DFT results

ScSb3Se2Te4, sheet, +1.2% uniaxial strain in its plane, at right angles to a shortest lattice vector | PBE | energy relative to the unstrained cell: 0.588 meV/atom | uniaxial stress, positive in tension: 0.524 N/m
Zn2SSe [R3m, rhombohedral] | Stillinger-Weber (force field) | volume: 21.4 Å³/atom
W4S3Te5 [Pm, monoclinic], +2% uniaxial strain along [010] | rev-vdW-DF2 | computed band gap: 0.00 eV
CaMgTe2 (calcium magnesium telluride) [P3m1, trigonal] | PBEsol (remark: without LO-TO splitting) | highest zone-center phonon frequency: 244 cm-1
BaCaMg4As4 (barium calcium magnesium arsenide) [P2/m, monoclinic], -2.4% biaxial strain in the (001) plane | PET-OMAD-S (machine-learned potential) | energy relative to the unstrained cell: 8.981 meV/atom | mean in-plane stress, positive in tension: -2.508 GPa
Ba2NbSnO6 (barium niobium tin oxide) [P4/mmm, tetragonal], at 12 GPa | PET-MAD-S 1.6 (machine-learned potential) | volume: 13.2 Å³/atom
Ti2ZrO6 (titanium zirconium oxide) [Immm, orthorhombic] | PBE | density: 5.206 g/cm³ | mean distance to the nearest neighbour: 2.088 Å | lattice constant a: 3.531 Å | lattice constant b: 4.936 Å | lattice constant c: 10.36 Å | mean distance from the Ti site to its 8 nearest neighbours: 2.116 Å; vs experiment: Ti2ZrO6 (srilankite, Pbcn): density 4.77 g/cm³
SiGe2C [P-4m2, tetragonal] | PBEsol | volume: 16.4 Å³/atom
LiFe2Ni3O8 (lithium iron nickel oxide) [R3m, rhombohedral] | r2SCAN | computed gap between filled and empty bands at the mesh's k-points, which can be wider than the band gap (0 if under 0.1 eV): 0.00 eV
Hf-W compound Hf2W [Cmmm, orthorhombic] | PET-MAD-S 1.6 (machine-learned potential) (remark: without LO-TO splitting) | highest zone-center phonon frequency: 161 cm-1
PdSe2 [Pa-3], +0.8% biaxial strain in the (111) plane | PET-MAD-S 1.6 (machine-learned potential) | volume: 20.6 Å³/atom; vs experiment: unstrained PdSe2 (Pbca): volume 21.20 Å³/atom (diffraction)
CdCoO3 (cadmium cobalt oxide) [P4/mmm, tetragonal], at 6 GPa | PBE | net magnetic moment: 0.45 μB/atom
In4SeS3 [P1], -0.75% biaxial strain in the (001) plane | PBE+D3(BJ) | mean electron effective mass: 0.25 m_e
Na2TaNbO6 (sodium tantalum niobium oxide) [R3, rhombohedral] | AM05 (remark: doubtful: it includes the strain energy of another functional's geometry) | formation energy: -2.53 eV/atom
Ru-Co-Ni compound Ru2CoNi [Pmmm, orthorhombic] | PBE | volume: 12.3 Å³/atom
Al2PBi [P3m1, trigonal] | PET-OMat-S (machine-learned potential) | shear modulus (Hill average): 26.96 GPa | Young's modulus (Hill average): 68.98 GPa | elastic constant C11: 88.16 GPa | elastic constant C12: 31.85 GPa | elastic constant C13: 30.93 GPa | elastic constant C33: 106.4 GPa
InGa3Al2P2As4 [P1, triclinic], -2% uniaxial strain along [100] | PBEsol | lattice constant a: 6.788 Å | lattice constant b: 6.914 Å | lattice constant c: 6.966 Å | density: 4.560 g/cm³ | mean distance to the nearest neighbour: 2.401 Å | shortest distance from As to its first shell of neighbours: 2.419 Å
HgMgS2 (mercury magnesium sulfide) [P3m1, trigonal] | PBE | mean electron effective mass: 0.12 m_e
Hf2Zr2Se3S5, 2D sheet, +3% biaxial strain in its plane | PBE | electron affinity: 5.12 eV
AgCo4InS8 (silver cobalt indium sulfide) [F-43m, cubic], at 4 GPa | PBE | lattice constant a: 9.730 Å | density: 5.155 g/cm³ | mean distance to the nearest neighbour: 2.275 Å | mean distance from the Ag site to its 4 nearest neighbours: 2.436 Å
Li-Ir-Zn compound Li2IrZn [F-43m, cubic] | PET-OMAD-S (machine-learned potential) | volume: 12.9 Å³/atom
alpha-germanium nitride, +2% biaxial strain in the (10-10) plane | PBEsol | lattice constant c: 6.071 Å | density: 5.085 g/cm³ | mean distance to the nearest neighbour: 1.848 Å | shortest distance from N to its first shell of neighbours: 1.837 Å | longest distance from N to its first shell of neighbours: 1.872 Å | strain normal to the (10-10) plane: -1.489 %; vs experiment: unstrained Ge3N4 (α, P31c): a = 8.202, c = 5.941 Å, density 5.25 g/cm³
awaruite (Ni3Fe) | PET-OMat-S (machine-learned potential) | energy relative to the R-3m structure: -71.91 meV/atom
Mn3FeGe4 (manganese iron germanide) [R3, rhombohedral], at 6 GPa | PBEsol | net magnetic moment: 0.88 μB/atom